## In4Ga3P3As4 (No. 8), Sn-for-In substitution (next to 3 As and 1 P), 1 of 12 replaced
r2SCAN+D3(BJ)-ATM results
remark: doubtful
substitution energy E_sub: 1.02 eV

## Li2BaGeO4 (No. 121)
DFT-PBEsol results
conduction-band effective mass: 0.45 m0

## ordered Mg0.5Zn0.5O(100) surface (No. 59), thickness t = 6.0 Å
DFT (LDA) results
calculated Eg (direct): 1.044 eV
lab value: Mg0.5Zn0.5O (alloy, P63mc): band gap = 4.5 eV (film)

## La2YNi2B2N3 (I4/mmm)
MACE-MPA-0 (machine-learned potential) results
polycrystalline shear modulus in the Voigt-Reuss-Hill approximation: 64.96 GPa
Young's modulus (Voigt–Reuss–Hill average): 166.1 GPa
c11: 189.3 GPa
c12: 94.67 GPa
c13: 90.70 GPa
c33: 195.6 GPa

## fcc platinum
HSE12s results
calculated electronic band gap: 0.00 eV
lab value: band gap = 0 eV (a metal, no gap)

## ZrHgS2(11-20) surface (No. 166), thickness t = 3.6 Å
DFT-PBEsol results
E_vac − E_CBM: 4.87 eV

## Ru4NiAl4Ge (Cm)
hybrid DFT (HSE06) results
formation enthalpy: -0.84 eV/atom

## Al8C3N4 (No. 166), B-for-C substitution (6-fold site), 1 of 9 replaced
HISS results
mean density of states in a window of roughly ±0.4 eV centred on EF: 0.057 states/eV per atom